Simulation summary

We ran hybrid DFT (HSE06) on BaYSi4N7 in P6_3mc, hexagonal and found that its calculated direct band gap is 4.42 eV, its density is 4.65 g/cm3 and its ΔE vs. competing phases is -14 meV atom⁻¹. As measured, it has an optical gap of 4.9 eV (for creating an exciton, at an unstated temperature, by diffuse reflectance) and a density of 4.634 g/cm³ (powder, from X-ray cell).

We ran hybrid DFT (HSE06) on Zn2As2O7 in C2/c and found that its calculated direct band gap is 4.17 eV and its calculated band-gap energy (incl. SOC) is 4.17 eV.

When TlAs3O8 in P-3, trigonal is calculated with HSEsol, the calculated direct band gap is 4.88 eV, the calculated band-gap energy (incl. SOC) is 3.84 eV, the density is 5.32 g/cm3 and the ΔE vs. competing phases is 25 meV atom⁻¹.

We ran hybrid DFT (HSE06) on BaCuCl3 in P2_1/c, monoclinic and found that its calculated direct band gap is 4.48 eV.

We ran hybrid DFT (HSE06) on YSb5O14 in Pnma, orthorhombic and found that its calculated direct band gap is 1.93 eV.

We ran DFT (r2SCAN) on La2SiN3 in C2/m, monoclinic and found that its calculated direct band gap is 0.81 eV.

When CuGa3P2Se2 in P-4m2, tetragonal is calculated with r2SCAN+rVV10, the calculated direct band gap is 0.86 eV.

When Nd3AlSe6 in Cmc2_1, orthorhombic is calculated with hybrid DFT (HSE06) (remark: 4f levels left out), the calculated direct band gap is 2.55 eV.

When Na2MnGeO4 in Pc, monoclinic is calculated with hybrid DFT (HSE06), the calculated direct band gap is 3.30 eV and the calculated band-gap energy (incl. SOC) is 3.30 eV.

We ran DFT (r2SCAN) on Ti3SiO8 in I-42m and found that its calculated direct band gap is 2.85 eV.

We ran r2SCANh on Hg2BeTe3 in Cc, monoclinic and found that its calculated direct band gap is 1.20 eV, its calculated band-gap energy (incl. SOC) is 0.95 eV, its density is 7.27 g/cm3 and its ΔE vs. competing phases is 22 meV atom⁻¹.

When ordered ZnTe0.5S0.5 in I-42d, tetragonal is calculated with r2SCAN+rVV10, the calculated direct band gap is 2.03 eV.